Calculated properties

Al₆B₁₉O₃₀N₅ (Cm); r2SCAN meta-GGA; net magnetization: 0.00 μB per atom
GeS (Cmc21); r2SCAN+rVV10; volume per atom: 20.6 Å³/atom [measured: GeS (Pnma): volume = 20.54 Å³/atom (diffraction)]
LiGaH₄ (I4₁); r2SCAN meta-GGA; theoretical energy gap: 4.31 eV
MgIn2Se4 (P-1); r2SCAN meta-GGA; volume per atom: 28.1 Å³/atom
CaTeBrF (P21/m); r2SCAN+rVV10; net magnetization: 0.00 μB per atom
ordered ZnHf₀.₅Ti₀.₅N₂ (I4̄); r2SCAN, averaged at 300 K; direction-averaged hole mass: 1.34 m0
hexagonal antiperovskite NaBa₃N; r2SCAN+rVV10; solar absorptance of a flat surface: 55 %; −Re(ε)/Im(ε) at a wavelength of 1550 nm: 1.16; reflectance R at λ = 1550 nm: 76 %; difference in reflectivity between polarization directions at a wavelength of 1550 nm: 14 points
LiPd₂B (R3̄m); r2SCAN meta-GGA; volume per atom: 13.8 Å³/atom
Mo₃O₆(BO₃)₂ (P31m); r2SCAN meta-GGA; formation energy: -2.15 eV atom⁻¹
CuAl₃ (P4/mmm); r2SCAN+rVV10; net magnetization: 0.00 μB per atom
Na2Li2TiS4 (I-42m); r2SCAN+rVV10; theoretical energy gap: 2.94 eV
tetragonal RbCrF3 perovskite (I4/mcm); r2SCAN+rVV10; m*_DOS,e: 6.94 m0; electron effective mass in the lightest direction: 1.20 m0; largest principal value of the conduction-band effective mass tensor: 9.08 m0; splitting between the lowest and next conduction bands at the conduction band minimum: 0.44 eV; hole DOS mass: 13.13 m0; hole effective mass in the lightest direction: 3.04 m0